Calculated properties

Within r²SCAN, BaGeAs2O8 [No. 12] is found to have a theoretical bandgap energy of 3.86 eV.
Sr3Ga3Ge2SbO14 [No. 150] was studied in DD-r2SCANH+SOC, where its theoretical bandgap energy equals 6.74 eV.
Within HSE, Ag3CoAl4 [No. 123] is found to have a theoretical bandgap energy of 0.00 eV.
Within HSE, thortveitite-type In2Si2O7 (+2% [001] uniaxial strain, lateral dimensions fixed) is found to have a theoretical bandgap energy of 4.62 eV.
Within GGA-PBEsol, CaZnPN [No. 129] is found to have a theoretical bandgap energy of 0.00 eV.
Zr2AgGa [Fm-3m] was studied in N12-SX, where its theoretical bandgap energy equals 0.00 eV.
Al4NP2Sb [No. 115] (+1.6% equibiaxial strain in (110)) was studied in AM05 (remark: doubtful: the gap is so narrow that the bands may be crossed or inverted), where its theoretical bandgap energy equals 0.04 eV.
Within AM05, Cs2HfBr5I [I4mm] (-2% uniaxial strain along [110]) is found to have a theoretical bandgap energy of 2.67 eV.
Within r2SCANh, Rb2SrCdAs2 [No. 115] is found to have a theoretical bandgap energy of 1.29 eV.
LaYSiSe [No. 160] was studied in HISS, where its theoretical bandgap energy equals 0.00 eV.
Ca6MgCd3Al2 [I4mm] was studied in r2SCAN+SOC, where its theoretical bandgap energy equals 0.00 eV.
Within HSE, CdHg2ZnTe4 [P-4m2] (-2% biaxial strain in the (110) plane) is found to have a theoretical bandgap energy of 0.74 eV.
Within HSEsol, NaLi3S2 [No. 115] is found to have a theoretical bandgap energy of 4.34 eV.
KNaAg2Te2 [No. 164] was studied in HLE17, where its theoretical bandgap energy equals 1.36 eV.
B4P2AsSb [R3m] was studied in HSE, where its theoretical bandgap energy equals 0.97 eV.
Within BLYP, Ta5W [No. 65] is found to have a theoretical bandgap energy of 0.00 eV.
Within GGA-PBEsol, HfV2N3 [P-6m2] is found to have a theoretical bandgap energy of 0.00 eV.
Ta4As3P5 [P1] was studied in GGA-PBEsol, where its theoretical bandgap energy equals 0.00 eV.
Within GGA-PBEsol, K2Na2Cd4Bi3As [No. 107] is found to have a theoretical bandgap energy of 0.00 eV.
Within HSE, GaIn6P2As5 [No. 160] is found to have a theoretical bandgap energy of 0.54 eV.
Within HSEsol, CaPtAl2 [No. 160] is found to have a theoretical bandgap energy of 0.00 eV.
GaAsSe4 [No. 112] was studied in r²SCAN, where its theoretical bandgap energy equals 1.51 eV.
Within evGW@r2SCAN, RbK3Zn2As2H2 [No. 6] (under uniaxial strain of -2.4% in the [001] direction) is found to have a theoretical bandgap energy of 3.22 eV.
RuPt2RhAl2 [No. 115] was studied in HSE, where its theoretical bandgap energy equals 0.00 eV.
Within HSE, WGa2 [Cmcm] (on the lattice of WAl2) is found to have a theoretical bandgap energy of 0.00 eV.
Within optB86b-vdW, V4Pd [No. 139] is found to have a theoretical bandgap energy of 0.00 eV.
Zn4S2SeTe [No. 6] (+1.6% [100] uniaxial strain, lateral dimensions fixed) was studied in DFT-LDA, where its theoretical bandgap energy equals 0.77 eV.
HgGaAlTe4 [No. 82] was studied in HISS, where its theoretical bandgap energy equals 2.14 eV.
Measurements on unstrained Cu2GeS3 (Cc) find a band gap of 1.65 eV (powder, 295 K, quantum-efficiency edge). monoclinic Cu2GeS3 [Cc] (-1.5% biaxial strain in the (001) plane) was studied in HSE, where its theoretical bandgap energy equals 1.37 eV.
Within LDA+SOC, Heusler ScCu2In [Fm-3m] is found to have a theoretical bandgap energy of 0.00 eV.
SnGeSi8C2 [No. 8] was studied in HSE, where its theoretical bandgap energy equals 0.00 eV.
CuSe [No. 59] (lattice fixed to that of CuTe) was studied in HSE06+D3(BJ), where its theoretical bandgap energy equals 0.00 eV.